Simulation summary

At the DFT-HSE06 level, MnPtF6 (R-3) shows a theoretical direct band gap of 3.08 eV.

According to DFT-HSE06, LiIrS2 (P-3m1) has a theoretical direct band gap of 2.38 eV and a ρ_calc of 6.94 g/cm3.

At the HSEsol level, Cu2SnBr6 (C2/m) shows a theoretical direct band gap of 1.75 eV, a theoretical energy gap including spin-orbit interaction of 1.68 eV, a ρ_calc of 4.39 g/cm3 and a formation energy with respect to competing phases of 33 meV per atom.

At the r2SCAN+rVV10 level, Ni2SeBr2 (P-3m1) shows a theoretical direct band gap of 1.65 eV.

According to DFT-HSE06, CdZn2F6 (R-3) has a theoretical direct band gap of 6.07 eV.

According to HSEsol, RaSrI4 (P212121) has a theoretical direct band gap of 4.67 eV, a theoretical energy gap including spin-orbit interaction of 4.35 eV, a ρ_calc of 5.10 g/cm3 and a formation energy with respect to competing phases of 27 meV per atom.

At the HSE06+D3 level, YOF (P-3m1) shows a theoretical direct band gap of 6.68 eV, a ρ_calc of 5.21 g/cm3 and a formation energy with respect to competing phases of 38 meV per atom. Experimentally, YOF (R-3m) has a band gap of 7.2 eV (powder). Experimentally, YOF (phase not stated) has a density of 5.18 g/cm³.

At the r2SCAN+D4 level, AsCl9 (C2/c) shows a theoretical direct band gap of 1.40 eV.